- MoTiC [#119]: PBE mean atomic volume 13.0 Å³/atom
- MgZn2Te3 [I-4m2]: PET-OMAD-S (machine-learned potential) mean atomic volume 29.7 Å³/atom
- diamond cubic Si [Fd-3m]: SCAN mean atomic volume 20.1 Å³/atom; vs experiment: volume 20.02 Å³/atom (diffraction)
- YAlNAs [P3m1]: MACE-MPA-0 (machine-learned potential) mean atomic volume 20.7 Å³/atom
- MoWCSi [#25]: LDA mean atomic volume 12.5 Å³/atom
- Sc2O3 [#164]: PBE mean atomic volume 11.2 Å³/atom; vs experiment: Sc2O3 (Ia-3): volume 11.80 Å³/atom (diffraction)
- β-PbO2 [P42/mnm], at 3 GPa: PBEsol mean atomic volume 13.9 Å³/atom; vs experiment: PbO2 (P42/mnm) at ambient pressure: volume 13.88 Å³/atom (diffraction)
- RuWTiC [#187]: PBEsol mean atomic volume 12.4 Å³/atom